Calculations on TlGaCl4 [I41/a] with r2SCAN with spin-orbit coupling yield a r2SCAN spin splitting at the valence band maximum of 0.000 meV, a r2SCAN-calculated Rashba SOC parameter α of the VB edge of 0.00 eV Å, a CB-edge spin splitting Δc from r2SCAN of 0.000 meV, a Rashba parameter at the conduction band minimum (r2SCAN) of 0.00 eV Å and a valence-band-edge valley splitting calculated with r²SCAN of 0.000 meV. Calculations on Li3SbO4 [P2/c] with DFT-r2SCAN yield an average volume per atom of 9.4 A^3/atom. In the lab, Li3SbO4 (P2/c) shows a volume of 9.49 Å³/atom (293 K, diffraction).